Crystal & Space group & Case & experiment & Functional & Remark & Result \\
\hline
HfVO4 & P-421m & 2 + 2 superlattice & - & PET-OMat-S (machine-learned potential) & - & Hill shear modulus 102.0 GPa; Hill Young's modulus EH 264.0 GPa; Poisson's ratio (Voigt–Reuss–Hill average) 0.294; aggregate compressional wave velocity VP 7.037 km s⁻¹; polycrystalline shear wave velocity 3.798 km s⁻¹; Debye temperature derived from elastic moduli 559.4 K \\
LaAl2SbO6 & P4/mmm, no. 123 & 1/1 superlattice & - & MACE-MPA-0 (machine-learned potential) & - & Hill shear modulus 107.6 GPa; Hill Young's modulus EH 269.5 GPa; Poisson's ratio (Voigt–Reuss–Hill average) 0.252; aggregate compressional wave velocity VP 7.215 km s⁻¹; polycrystalline shear wave velocity 4.155 km s⁻¹; Debye temperature derived from elastic moduli 618.8 K \\
NiCoPt2Fe2Mn2 & Pm, no. 6 & 1/1 superlattice & - & MACE-MPA-0 (machine-learned potential) & - & Hill shear modulus 67.39 GPa; Hill Young's modulus EH 174.1 GPa; Poisson's ratio (Voigt–Reuss–Hill average) 0.291; aggregate compressional wave velocity VP 4.433 km s⁻¹; polycrystalline shear wave velocity 2.405 km s⁻¹; Debye temperature derived from elastic moduli 339.8 K \\
ZrSSe & P3m1 & - & - & PBE+D3(BJ) & - & Hill shear modulus 26.86 GPa; Hill Young's modulus EH 65.21 GPa; stiffness matrix element C11 124.0 GPa; stiffness matrix element C12 25.23 GPa; stiffness matrix element C13 9.38 GPa; stiffness matrix element C33 47.26 GPa \\
GaAlPSb & Pm, no. 6 & 1/1 superlattice & - & DFT-PBE & - & Hill shear modulus 33.64 GPa; Hill Young's modulus EH 84.59 GPa; Poisson's ratio (Voigt–Reuss–Hill average) 0.257; empirically estimated Vickers hardness 5.080 GPa; aggregate compressional wave velocity VP 5.014 km s⁻¹; polycrystalline shear wave velocity 2.867 km s⁻¹ \\
TaAsP & P4/mmm, no. 123 & 1/1 superlattice & - & PET-OMAD-S (machine-learned potential) & - & Hill shear modulus 98.26 GPa; Hill Young's modulus EH 244.8 GPa \\
PdPtAs4 & P-1 & 1 + 1 superlattice & - & MACE-MPA-0 (machine-learned potential) & - & Hill shear modulus 44.59 GPa; Hill Young's modulus EH 116.4 GPa; max. Γ phonon freq. (computed cell) 253.9 cm-1; Poisson's ratio (Voigt–Reuss–Hill average) 0.305; aggregate compressional wave velocity VP 4.416 km s⁻¹; polycrystalline shear wave velocity 2.339 km s⁻¹ \\
Re2NbTa & C2/m, no. 12 & - & - & MACE-MPA-0 (machine-learned potential) & - & Hill shear modulus 123.5 GPa; Hill Young's modulus EH 328.2 GPa; max. Γ phonon freq. (computed cell) 204.6 cm-1; Poisson's ratio (Voigt–Reuss–Hill average) 0.329; aggregate compressional wave velocity VP 5.419 km s⁻¹; polycrystalline shear wave velocity 2.738 km s⁻¹ \\
SnRbCsCl6 & F-43m, no. 216 & 1/1 superlattice & - & PET-OMat-S (machine-learned potential) & - & Hill shear modulus 4.65 GPa; Hill Young's modulus EH 11.88 GPa; max. Γ phonon freq. (computed cell) 282.1 cm-1; Poisson's ratio (Voigt–Reuss–Hill average) 0.277; aggregate compressional wave velocity VP 2.221 km s⁻¹; polycrystalline shear wave velocity 1.234 km s⁻¹ \\
In4AlGaN6 & Pm & 1 + 1 superlattice & - & PET-OMAD-S+D3(BJ) (machine-learned potential) & - & Hill shear modulus 59.22 GPa; Hill Young's modulus EH 157.3 GPa \\
alpha-Ge & - & - & shear modulus 54.8 GPa, Young's modulus 130.3 GPa (cubic, 298 K), C11 129 GPa (single crystal, 300 K), C12 48.3 GPa (single crystal, 300 K), C44 67 GPa (diamond, single crystal) & GFN1-xTB (tight binding) & - & Hill shear modulus 34.38 GPa; Hill Young's modulus EH 88.55 GPa; stiffness matrix element C11 105.8 GPa; stiffness matrix element C12 51.44 GPa; stiffness matrix element C44 40.24 GPa \\
PtNiPdFe & P4/mmm, no. 123 & 1/1 superlattice & - & EAM (force field) & - & Hill shear modulus 56.24 GPa; Hill Young's modulus EH 152.8 GPa; stiffness matrix element C11 237.3 GPa; stiffness matrix element C12 167.1 GPa; stiffness matrix element C13 158.3 GPa; stiffness matrix element C33 193.4 GPa \\
Zn2TeSe & P3m1, no. 156 & - & - & PET-MAD-S 1.6 (machine-learned potential) & - & Hill shear modulus 25.95 GPa; Hill Young's modulus EH 66.85 GPa; stiffness matrix element C11 88.07 GPa; stiffness matrix element C12 36.36 GPa; stiffness matrix element C13 29.49 GPa; stiffness matrix element C33 106.8 GPa \\
Eu4SeSTe2 & P4/mmm, no. 123 & 1/1 superlattice & - & PET-OMat-S (machine-learned potential) & - & Hill shear modulus 26.37 GPa; Hill Young's modulus EH 64.01 GPa; stiffness matrix element C11 71.55 GPa; stiffness matrix element C12 33.48 GPa; stiffness matrix element C13 6.91 GPa; stiffness matrix element C33 97.86 GPa \\
CaMgCd2Cl8 & P2/m & 1 + 1 superlattice & - & SevenNet-0+D3(BJ) (machine-learned potential) & - & Hill shear modulus 10.32 GPa; Hill Young's modulus EH 26.60 GPa \\
ZnMgCd2Te4 & I-4, no. 82 & 1/1 superlattice & - & PET-OMat-S (machine-learned potential) & - & Hill shear modulus 14.80 GPa; Hill Young's modulus EH 39.02 GPa; max. Γ phonon freq. (computed cell) 243.1 cm-1 \\
HfWN2 & P-6m2 & - & - & PET-MAD-S 1.6 (machine-learned potential) & - & Hill shear modulus 171.5 GPa; Hill Young's modulus EH 428.6 GPa; stiffness matrix element C11 520.2 GPa; stiffness matrix element C12 226.2 GPa; stiffness matrix element C13 131.6 GPa; stiffness matrix element C33 551.9 GPa \\
Zn2HgCdS4 & P3m1, no. 156 & 1/1 superlattice & - & Stillinger-Weber (force field) & - & Hill shear modulus 32.58 GPa; Hill Young's modulus EH 86.39 GPa; stiffness matrix element C11 133.8 GPa; stiffness matrix element C12 59.48 GPa; stiffness matrix element C13 56.36 GPa; stiffness matrix element C33 132.1 GPa \\
NbTaHf2C2N2 & R3m, no. 160 & 1/1 superlattice & - & PET-OMat-S (machine-learned potential) & - & Hill shear modulus 149.1 GPa; Hill Young's modulus EH 376.5 GPa; stiffness matrix element C11 465.6 GPa; stiffness matrix element C12 161.0 GPa; stiffness matrix element C13 172.1 GPa; stiffness matrix element C33 433.1 GPa \\
Al2GaScO6 & Cm, no. 8 & 1/1 superlattice & - & MACE-MPA-0 (machine-learned potential) & - & Hill shear modulus 75.57 GPa; Hill Young's modulus EH 196.3 GPa; max. Γ phonon freq. (computed cell) 724.8 cm-1 \\
InScB2O6 & R32, no. 155 & 2/2 superlattice & - & MACE-MPA-0 (machine-learned potential) & - & Hill shear modulus 72.14 GPa; Hill Young's modulus EH 186.4 GPa; Poisson's ratio (Voigt–Reuss–Hill average) 0.292; aggregate compressional wave velocity VP 7.520 km s⁻¹; polycrystalline shear wave velocity 4.074 km s⁻¹; Debye temperature derived from elastic moduli 616.2 K \\
InAlGa2N2As2 & P3m1, no. 156 & 1/1 superlattice & - & PET-OMat-S (machine-learned potential) & - & Hill shear modulus 30.53 GPa; Hill Young's modulus EH 80.74 GPa; stiffness matrix element C11 100.2 GPa; stiffness matrix element C12 51.52 GPa; stiffness matrix element C13 56.55 GPa; stiffness matrix element C33 176.5 GPa \\
MoWO6 & R-3m & 2 + 2 superlattice & - & PET-OMAD-S (machine-learned potential) & - & Hill shear modulus 118.9 GPa; Hill Young's modulus EH 303.1 GPa; Poisson's ratio (Voigt–Reuss–Hill average) 0.275; aggregate compressional wave velocity VP 8.200 km s⁻¹; polycrystalline shear wave velocity 4.571 km s⁻¹; Debye temperature derived from elastic moduli 633.2 K \\
AuCoFe2 & Pmmm, no. 47 & - & - & EAM (force field) & doubtful: it relaxed to a cell whose proportions differ from the given one's by over 8% & Hill shear modulus 41.19 GPa; Hill Young's modulus EH 113.0 GPa; max. Γ phonon freq. (computed cell) 244.4 cm-1 \\
FeCr & P4/mmm, no. 123 & 3/3 superlattice & - & SevenNet-0 (machine-learned potential) & - & Hill shear modulus 49.54 GPa; Hill Young's modulus EH 140.1 GPa; Poisson's ratio (Voigt–Reuss–Hill average) 0.414; aggregate compressional wave velocity VP 6.648 km s⁻¹; polycrystalline shear wave velocity 2.545 km s⁻¹; Debye temperature derived from elastic moduli 378.5 K \\
TaNbSi2C4 & P3m1 & 1 + 1 superlattice & - & PET-OMAD-S (machine-learned potential) & - & Hill shear modulus 81.28 GPa; Hill Young's modulus EH 214.4 GPa; max. Γ phonon freq. (computed cell) 735.0 cm-1 \\
Hg4CdZnS2Te4 & P3m1, no. 156 & 1/1 superlattice & - & PET-MAD-S 1.6 (machine-learned potential) & - & Hill shear modulus 12.20 GPa; Hill Young's modulus EH 33.50 GPa; stiffness matrix element C11 58.69 GPa; stiffness matrix element C12 36.20 GPa; stiffness matrix element C13 32.27 GPa; stiffness matrix element C33 80.41 GPa \\
Ti2ZrHfSi4 & P-1, no. 2 & 2/2 superlattice & - & PET-OMat-S (machine-learned potential) & - & Hill shear modulus 91.09 GPa; Hill Young's modulus EH 226.0 GPa; Poisson's ratio (Voigt–Reuss–Hill average) 0.240; aggregate compressional wave velocity VP 6.614 km s⁻¹; polycrystalline shear wave velocity 3.866 km s⁻¹; Debye temperature derived from elastic moduli 503.7 K \\
AgCu3Ni2AlSn & Pmm2 & 1 + 1 superlattice & - & SevenNet-l3i5 (machine-learned potential) & - & Hill shear modulus 34.81 GPa; Hill Young's modulus EH 95.72 GPa; max. Γ phonon freq. (computed cell) 264.4 cm-1; Poisson's ratio (Voigt–Reuss–Hill average) 0.375; aggregate compressional wave velocity VP 4.532 km s⁻¹; polycrystalline shear wave velocity 2.028 km s⁻¹ \\
Ga2Al2P2AsSb & P-4, no. 81 & 2/2 superlattice & - & GFN1-xTB (tight binding) & - & Hill shear modulus 30.92 GPa; Hill Young's modulus EH 79.93 GPa; Poisson's ratio (Voigt–Reuss–Hill average) 0.293; empirically estimated Vickers hardness 4.668 GPa; aggregate compressional wave velocity VP 5.090 km s⁻¹; polycrystalline shear wave velocity 2.756 km s⁻¹ \\
PbSi2Ge3 & Imm2, no. 44 & - & - & PET-MAD-S 1.6 (machine-learned potential) & - & Hill shear modulus 35.70 GPa; Hill Young's modulus EH 90.19 GPa; max. Γ phonon freq. (computed cell) 390.2 cm-1; Poisson's ratio (Voigt–Reuss–Hill average) 0.263; aggregate compressional wave velocity VP 4.505 km s⁻¹; polycrystalline shear wave velocity 2.554 km s⁻¹ \\
Ni2Ru2GeSi3 & Pm, no. 6 & - & - & MACE-MPA-0 (machine-learned potential) & - & Hill shear modulus 87.08 GPa; Hill Young's modulus EH 221.3 GPa; max. Γ phonon freq. (computed cell) 352.6 cm-1; Poisson's ratio (Voigt–Reuss–Hill average) 0.271; aggregate compressional wave velocity VP 6.118 km s⁻¹; polycrystalline shear wave velocity 3.429 km s⁻¹ \\